crystal, space group, system, experiment, method, remark, result
In₄Te₃N, Pm3̄m, -, -, PET-OMAD-S (machine-learned potential), -, Debye temperature from elastic wave velocities 205.1 K
ordered Cd₀.₃₇₅Zn₀.₆₂₅S₀.₆₂₅Se₀.₃₇₅, P3m1, -, -, GAM, -, direction-averaged optical dielectric constant 5.819; static refractive index n(0) averaged over directions 2.412
AlSc₄InN₆, P3m1, -, -, PBEsol, -, compression modulus 213 GPa
SrMg₃S₄, P4/mmm, -, -, HSE06, -, calculated minimum direct energy gap 3.244 eV
calcium magnesium oxide, Pmmn, -, -, PET-MAD-S 1.6 (machine-learned potential), -, volume per atom 12 Å^3/atom
Pt₄AuCuSn₂, Amm2, on the lattice of Ni4AuCuSn2, -, PBEsol, -, DOS within ~0.2 eV of E_F 0.382 states/eV per atom
ZrAuZn₄, P6/mmm, -, -, SevenNet-0 (machine-learned potential), -, lowest Γ-point phonon frequency excluding acoustic modes (imaginary reported as negative) 55.25 1/cm
La2Ti2SiO9, C2/m, -, -, PBEsol, -, E_f -3.3 eV per atom
YRuCu, Imma, -1% biaxial strain in the (001) plane, -, r²SCAN, -, lowest Γ-point phonon frequency excluding acoustic modes (imaginary reported as negative) 119.2 1/cm
titanium tritelluride, P2₁/m, -, -, vdW-DF3-opt1, -, E_f -0.5 eV per atom
ordered ScTe₀.₅S₀.₅, R3m, +1% biaxial strain in the (11-20) plane, -, HSE06, -, calculated band gap E_g 0.0 eV
magnesium metagermanate ilmenite, -, -3% biaxial strain in the (10-10) plane, "unstrained MgGeO3 (Pbca): optical gap 5.68 eV (polycrystal, 295 K, diffuse reflectance)", ωB97X, -, calculated minimum direct energy gap 11.51 eV
SrCa₂O₃, P3̄m1, at 3 GPa, -, HSE06+BSE, -, index of refraction at 589 nm (excitons included) 2.028
TiTa₂Mo, F4̄3m, -, -, PET-OMat-S (machine-learned potential), without LO-TO splitting, highest phonon wavenumber at q = 0 (without LO–TO splitting) 213 1/cm
Fe7Al2, P-3m1, -, -, r²SCAN, -, volume per atom 12 Å^3/atom
LiSrP, P4/nmm, -, -, r²SCAN, -, lowest Γ-point phonon frequency excluding acoustic modes (imaginary reported as negative) 101.3 1/cm
KCuAl₂Se₄, I4̄, -, -, PET-MAD-S 1.6+D3(BJ) (machine-learned potential), -, volume per atom 25 Å^3/atom
ordered In₀.₂₅Ga₀.₇₅P₀.₇₅Sb₀.₂₅, Pm, -, -, r²SCAN, -, calculated band gap E_g 0.2 eV
Na₃InI₂Cl₄, P1̄, +1% biaxial strain in the (001) plane, -, r²SCAN, -, elastic strain energy 0.549 meV atom⁻¹; ⟨σ_∥⟩ (tension positive) 0.295 GPa
AgTlI₂, I4/mcm, at 4 GPa, -, DD-r²SCANH, -, calculated minimum direct energy gap 2.105 eV
MnCd₃Te₄, P4̄3m, -, -, PBEsol, not the ground state, volume per atom 33 Å^3/atom
Ti3Zn2Al, P4/mmm, -, -, HSEsol, -, calculated band gap E_g 0.0 eV
TiMo₃CN₃, Pm3̄m, -, -, rMS-RPBEl, -, E_f -0.3 eV per atom
2H-gallium phosphide, -, +0.8% uniaxial strain along [11-20], "GaP (P63mc): band gap 2.19 eV (nanostructure, film, 10 K, photoluminescence excitation)", HSE06, -, calculated band gap E_g 2.1 eV